First-principles data

compound & symmetry & case & functional & remark & result & experiment \\
\hline
HfS$_{3}$ & P2$_{1}$/m & +5.4% [100]/[010] shear strain & HSE06+D3 & - & wavenumber of the lowest-lying optical phonon at the Brillouin zone centre (negative if imaginary) 68.92 cm^-1 & - \\
Li4AgCl5 & R3m & - & r2SCAN+D3(BJ) & - & hole effective mass (harmonic mean over directions) 2.627 m_0 & - \\
HfSn$_{3}$Zr$_{4}$O$_{2}$ & Fmmm & - & r2SCAN meta-GGA & - & DOS near E$_{F}$ (about ±0.2 eV) 0.489 states/eV per atom & - \\
Zn5STe4 & Imm2 & - & DFT (PBEsol) & without LO-TO splitting & ω$_{max}$(Γ) 297 cm^-1 & - \\
zircon-type LuVO4 & I41/amd & - & r2SCAN meta-GGA & without LO-TO splitting & ω$_{max}$(Γ) 922 cm^-1 & highest zone-centre phonon = 901 cm⁻¹ (Raman) \\
Sr$_{2}$Cr$_{2}$OTe$_{2}$F$_{2}$ & I4/mmm & at a pressure of 12 GPa & PBEsol+U & - & net magnetization 0.89 Bohr magnetons per atom & - \\
HfRhNiCu & Pmmm & (001) in-plane biaxial strain of -0.8% & r2SCAN+rVV10 & - & atomic volume 13.5 Å³/atom & - \\
NiAl & P213 & - & DFT (PBEsol) & - & Poisson's ratio (Voigt–Reuss–Hill average) 0.280; longitudinal wave speed c$_{L}$ in a polycrystal 6.881 km s⁻¹; transverse elastic wave velocity in the polycrystal 3.805 km s⁻¹; θ$_{D}$ from elastic constants 551.5 K & NiAl (Pm-3m): Poisson's ratio = 0.318 (ultrasonic pulse-echo) \\
Ca2MgF6 & I4/mmm & - & HISS & - & calculated smallest valence-to-conduction band gap at the same k-point 9.970 eV & - \\
Na2LiTaSSe3 & Cm & - & r2SCAN meta-GGA & - & calculated VBM–CBM gap 3.06 eV & - \\
Na$_{2}$HgBr$_{4}$ & Cmmm & - & DFT-LDA & - & atomic volume 27.3 Å³/atom & - \\
KLi$_{2}$PO$_{3}$S & Cm & - & r2SCAN meta-GGA & - & conduction-band effective mass 0.49 m_0 & - \\